Calculated properties

crystal & space group & system & method & remark & result & experiment \\
\hline
Al2 Cu1 Pt1 Ti2 & P-6m2, hexagonal & -1.6% uniaxial strain parallel to [1-100] & hybrid DFT (HSE06) & - & mean atomic volume 14.9 Å³ per atom & - \\
Ga1 Hg2 Na1 S4 & Fmm2, orthorhombic & - & GW (G0W0 from HSE06) & - & computed E_g 2.02 eV & - \\
Ge4 N8 Si1 Sn1 & I-4, tetragonal & - & DFT (LDA) & - & computed E_g (direct) 1.848 eV & - \\
Lu1 Se1 & P63/mmc, hexagonal & - & DFT (r2SCAN) & - & calculated density 9.478 g/cm3; average nearest-neighbor distance 2.786 angstrom; a 3.887 angstrom; cell parameter along the c axis 13.60 angstrom; mean distance between the selenium site and the 6 closest atoms 2.817 angstrom & - \\
alpha-SnO & P4/nmm & +3.6% shear strain between [001] and [110] & rVV10 & - & computed E_g 0.37 eV & unstrained SnO (P4/nmm): band gap = 0.7 eV (indirect, optical absorption) \\
Au1 Cl3 & P21/c, monoclinic & (001) in-plane biaxial strain of +0.75% & revPBE0 & - & strong-absorption onset (α = 10 μm⁻¹) 3.528 eV; reflectivity at 589 nm 13.67 %; RI at 589 nm 2.173; extinction coefficient at 589 nm 0.000; RI at 193 nm 1.532; extinction coefficient at 193 nm 1.237 & - \\
Cr3 Sn1 & Pm-3n, cubic & constrained to the Mo3Sn lattice & r2SCAN+rVV10 & - & density of electronic states g(E) within roughly 0.2 eV on either side of the Fermi level 1.411 states/eV per atom; spin polarization near the Fermi level 71.66 %; highest spin magnetic moment among all atomic sites 3.278 μ_B & - \\
Ir3 Mo1 Ni2 & C2/m, monoclinic & - & DFT-PBEsol & - & density of electronic states g(E) within roughly 0.2 eV on either side of the Fermi level 0.939 states/eV per atom; Hill shear modulus 159.4 GPa; Young's modulus E in the Hill approximation 409.4 GPa; ν (Hill average) 0.284; speed of sound (longitudinal, polycrystalline) 5.643 km/s; aggregate shear-wave velocity V_S 3.098 km/s & - \\
Co2 Ni1 Pt1 Si4 & Amm2, orthorhombic & - & DFT (LDA) & - & magnetic moment per atom 0.00 Bohr magnetons per atom & - \\
Pd1 Pt5 & C2/m, monoclinic & - & DFT-PBEsol & - & mean atomic volume 14.9 Å³ per atom & - \\
Al2 Cr1 Ge1 & I4/mmm, tetragonal & - & BEEF-vdW & - & density of electronic states g(E) within roughly 0.4 eV on either side of the Fermi level 0.524 states/eV per atom; highest spin magnetic moment among all atomic sites 2.284 μ_B & - \\
Sb1 Ti5 & Cmmm, orthorhombic & - & MACE-MPA-0 (machine-learned potential) & doubtful: it relaxed to a cell whose proportions differ from the given one's by over 8%; without LO-TO splitting & highest Γ-point phonon frequency 209 cm⁻¹ & - \\
NbIr3 & P63/mmc & - & hybrid DFT (HSE06) & - & mean atomic volume 14.6 Å³ per atom & NbIr3 (Pm-3m): volume = 14.72 Å³/atom (diffraction) \\
Al3 Co2 Pt1 & P4/mmm, tetragonal & - & rev-vdW-DF2 & - & mean atomic volume 12.5 Å³ per atom & - \\
TaP & Fm-3m & - & DFT-PBEsol & - & mean atomic volume 15.8 Å³ per atom & - \\
Hf1 Nb3 Si2 Sn2 & P-6m2, hexagonal & - & OFR2 & doubtful: it includes the strain energy of another functional's geometry & heat of formation -0.28 eV per atom & - \\